Calculated properties

crystal	symmetry	case	method	remark	result	experiment
BaO	P63/mmc	-	HISS	-	lowest zone-centre optic mode frequency (negative when imaginary) 83.03 cm-1	-
defect chalcopyrite manganese gallium selenide	-	under biaxial strain of -3.6% in the (001) plane, other dimensions fixed	GGA-PBEsol	-	net spin moment 0.71 μB/atom	-
Sc4Au3In	R-3m	-	SOGGA	-	V/N 19.4 Å³ per atom	-
TlZnInI2Br4	C2	-	GGA-PBEsol	-	bulk elastic modulus 18 GPa	-
Ga2AlAsSb2	P3m1	+2.25% uniaxial strain along [0001], other dimensions held	r²SCAN	-	average nearest-neighbour interatomic distance 2.578 Å; d_min(Ga–first shell) 2.488 Å; longest Ga–neighbour distance in the first coordination sphere 2.702 Å	-
NaAsSe2	R-3m	-	DFT-LDA	-	computed band gap 0.70 eV	NaAsSe2 (Pc): band gap = 1.75 eV (powder, optical absorption edge)
CaAlGa3O7	P1	under uniaxial strain of +2% in the [010] direction	DD-RSH-CAM	-	computed band gap 6.96 eV	-
GaSnSb	P-3m1	under uniaxial strain of +3% in the [1-100] direction	r²SCAN	-	cell parameter a 4.555 Å; c lattice constant 10.83 Å; density ρ 5.398 g/cc; average nearest-neighbour interatomic distance 2.661 Å; d_min(Sb–first shell) 2.731 Å; longest Sb–neighbour distance in the first coordination sphere 2.828 Å	-
SnPt2S4Se2	P3m1	-	r²SCAN+D3(BJ)	-	lowest zone-centre optic mode frequency (negative when imaginary) 23.78 cm-1	-
SrRhSn	P4/nmm	under uniaxial strain of +1% in the [110] direction	GGA-PBEsol	-	lowest zone-centre optic mode frequency (negative when imaginary) 77.27 cm-1	-
Sn4Te4SeS	P2/m	-	r²SCAN	doubtful: it includes the strain energy of another functional's geometry	formation energy -0.26 eV atom⁻¹	-
Na4Be4AsP3	Imm2	-	PET-MAD-S 1.6+D3(BJ) (machine-learned potential)	-	formation energy -0.58 eV atom⁻¹	-
AlB3As4	R3m	-	GGA-PBEsol	without LO-TO splitting	top zone-centre optical mode 674 cm-1	-
Sb2GeTe4	C2/m	-	DFT-LDA	-	formation energy -0.05 eV atom⁻¹	Sb2GeTe4 (phase not stated): formation enthalpy = -92 kJ/mol
RbLi2F3	Immm	-	PET-MAD-S 1.6 (machine-learned potential)	-	V/N 12.1 Å³ per atom	-
CaLaZn4	F-43m	-	PET-OMat-S (machine-learned potential)	-	aggregate compressional wave velocity V_P 3.644 km/s; isotropic aggregate V_S 1.957 km/s; θ_D^el 236.2 K	-